Relaxed structures from a DFT study of vanadium (V, which isn't a vacancy) on Zr's site in ZrO2 (Pca21)

They can include metastable forms and reference structures, such as a clean host or a free molecule. Learned potentials proposed many of the starting structures, and made any amorphous part.

A periodic cell (O64VZr31, charge -3), relaxed in DD-RSH-CAM:
96
Lattice="10.5722 0 0 5.2861 -10.1442 0 5.2861 0 -10.1948" pbc="T T T"
Zr 18.724 -6.275 -10.187
Zr 16.019 -3.894 -10.169
Zr 10.711 -3.837 -10.181
Zr 13.263 -6.301 -10.138
V 10.902 -8.413 -9.748
O 14.654 -9.974 -8.932
O 19.9 -9.932 -8.939
O 17.319 -5.225 -8.908
O 12.059 -5.126 -8.859
O 9.369 -4.861 -8.941
O 14.688 -4.914 -8.893
O 11.997 -0.152 -8.947
O 6.737 -0.087 -8.922
O 16.56 -7.925 -8.4
O 8.638 -7.257 -8.372
O 13.851 -7.277 -8.358
O 6.023 -2.814 -8.41
O 11.31 -2.811 -8.407
O 8.649 -2.199 -8.394
O 13.969 -2.199 -8.407
O 11.177 -8.165 -7.756
Zr 18.367 -8.965 -7.693
Zr 10.467 -6.283 -7.665
Zr 10.403 -1.18 -7.663
Zr 5.139 -1.088 -7.715
Zr 13.059 -8.983 -7.579
Zr 15.707 -6.254 -7.636
Zr 7.78 -3.872 -7.646
Zr 13.096 -3.843 -7.608
O 9.156 -9.96 -6.387
O 14.445 -10.004 -6.374
O 6.474 -5.235 -6.369
O 9.128 -4.901 -6.376
O 14.431 -4.896 -6.357
O 11.797 -0.167 -6.417
O 11.81 -5.248 -6.335
O 6.537 -0.252 -6.337
O 7.235 -7.925 -5.879
O 15.152 -7.288 -5.879
O 4.571 -2.215 -5.884
O 9.871 -2.232 -5.872
O 7.233 -2.887 -5.836
O 12.501 -2.847 -5.84
O 12.605 -8.008 -5.653
O 9.864 -7.226 -5.716
Zr 16.055 -8.963 -5.128
Zr 10.779 -8.921 -5.143
Zr 8.111 -6.27 -5.081
Zr 13.406 -6.248 -5.06
Zr 5.465 -3.867 -5.086
Zr 10.745 -3.894 -5.075
Zr 8.116 -1.208 -5.076
Zr 13.422 -1.175 -5.108
O 9.426 -9.995 -3.854
O 14.716 -9.992 -3.861
O 12.058 -0.121 -3.897
O 6.787 -5.194 -3.814
O 12.06 -5.212 -3.804
O 9.42 -4.924 -3.808
O 14.707 -4.931 -3.821
O 6.772 -0.163 -3.802
O 6.009 -7.912 -3.379
O 11.262 -7.934 -3.263
O 8.622 -7.281 -3.263
O 13.933 -7.272 -3.29
O 6.004 -2.828 -3.317
O 11.296 -2.846 -3.3
O 8.663 -2.264 -3.347
O 3.37 -2.216 -3.324
Zr 5.133 -1.163 -2.554
Zr 7.706 -8.967 -2.521
Zr 13.051 -8.944 -2.535
Zr 5.116 -6.315 -2.492
Zr 10.372 -6.289 -2.508
Zr 7.772 -3.874 -2.52
Zr 13.04 -3.859 -2.52
Zr 10.415 -1.16 -2.494
O 1.327 -0.328 -1.387
O 8.963 -0.016 -1.421
O 9.121 -9.935 -1.277
O 11.731 -5.237 -1.266
O 3.81 -4.891 -1.278
O 9.063 -4.915 -1.254
O 6.408 -0.126 -1.275
O 6.422 -5.194 -1.244
O 7.118 -7.888 -0.831
O 4.49 -7.309 -0.838
O 7.175 -2.812 -0.777
O 9.847 -2.252 -0.751
O 4.53 -2.194 -0.772
O 12.463 -7.92 -0.743
O 9.8 -7.277 -0.719
O 1.927 -2.893 -0.723
Zr 10.706 -8.939 -0.007
Zr 8.101 -1.153 -0.001
Zr 2.744 -1.13 -0.027

A periodic cell (O64VZr31, charge -3, net moment 2 μB), relaxed in DD-RSH-CAM with forces of up to 0.13 eV/Å left:
96
Lattice="10.5722 0 0 5.2861 -10.1442 0 5.2861 0 -10.1948" pbc="T T T"
Zr 16.008 -8.93 -10.181
Zr 13.353 -6.256 -10.193
Zr 10.712 -3.901 -10.185
Zr 16.034 -3.899 -10.176
Zr 13.368 -1.187 -10.177
Zr 8.052 -1.149 -10.186
Zr 18.823 -6.315 -10.104
V 10.891 -8.865 -10.016
O 14.652 -9.955 -8.928
O 19.897 -9.98 -8.92
O 12.021 -5.191 -8.92
O 17.273 -5.238 -8.902
O 14.657 -4.888 -8.91
O 6.738 -0.169 -8.869
O 11.992 -0.169 -8.926
O 9.295 -4.729 -8.833
O 16.581 -7.937 -8.385
O 13.948 -7.264 -8.406
O 6.011 -2.833 -8.401
O 11.302 -2.83 -8.394
O 8.625 -2.153 -8.357
O 13.948 -2.216 -8.382
O 8.629 -7.255 -8.304
O 11.338 -7.896 -8.206
Zr 18.35 -8.987 -7.66
Zr 10.378 -6.225 -7.653
Zr 15.712 -6.245 -7.659
Zr 10.379 -1.179 -7.659
Zr 5.119 -1.132 -7.675
Zr 13.025 -8.923 -7.625
Zr 7.746 -3.869 -7.63
Zr 13.051 -3.865 -7.628
O 9.128 -9.974 -6.362
O 14.415 -9.974 -6.367
O 6.465 -5.213 -6.363
O 11.775 -5.199 -6.359
O 14.417 -4.891 -6.369
O 11.774 -0.16 -6.393
O 9.103 -4.897 -6.315
O 6.472 -0.15 -6.339
O 7.223 -7.928 -5.864
O 15.15 -7.277 -5.878
O 9.864 -2.21 -5.859
O 12.532 -7.936 -5.78
O 9.865 -7.277 -5.785
O 7.205 -2.832 -5.826
O 12.503 -2.841 -5.838
O 4.57 -2.209 -5.846
Zr 16.039 -8.95 -5.118
Zr 10.757 -8.928 -5.062
Zr 8.11 -6.282 -5.07
Zr 13.402 -6.243 -5.092
Zr 5.46 -3.867 -5.072
Zr 10.738 -3.87 -5.069
Zr 8.108 -1.171 -5.072
Zr 13.404 -1.186 -5.08
O 12.052 -0.139 -3.856
O 9.416 -9.998 -3.815
O 14.728 -9.986 -3.838
O 6.794 -5.184 -3.835
O 12.054 -5.223 -3.821
O 9.427 -4.921 -3.794
O 14.689 -4.914 -3.805
O 6.788 -0.142 -3.784
O 6.041 -7.906 -3.371
O 13.934 -7.294 -3.365
O 11.292 -7.925 -3.267
O 8.662 -7.295 -3.284
O 6.008 -2.833 -3.289
O 11.312 -2.846 -3.294
O 8.67 -2.256 -3.349
O 3.37 -2.218 -3.293
Zr 7.725 -8.956 -2.508
Zr 13.084 -8.921 -2.48
Zr 5.103 -6.337 -2.494
Zr 10.422 -6.259 -2.521
Zr 7.772 -3.87 -2.538
Zr 13.055 -3.885 -2.511
Zr 5.125 -1.178 -2.511
Zr 10.418 -1.167 -2.492
O 8.965 -0.041 -1.392
O 9.109 -9.955 -1.265
O 6.469 -5.236 -1.275
O 11.741 -5.189 -1.302
O 9.095 -4.914 -1.265
O 1.246 -0.236 -1.317
O 6.408 -0.138 -1.25
O 3.863 -4.892 -1.243
O 4.476 -7.403 -0.941
O 7.229 -7.877 -0.792
O 7.174 -2.85 -0.763
O 12.482 -7.938 -0.722
O 9.859 -7.254 -0.731
O 1.931 -2.867 -0.725
O 9.844 -2.261 -0.742
O 4.541 -2.201 -0.737
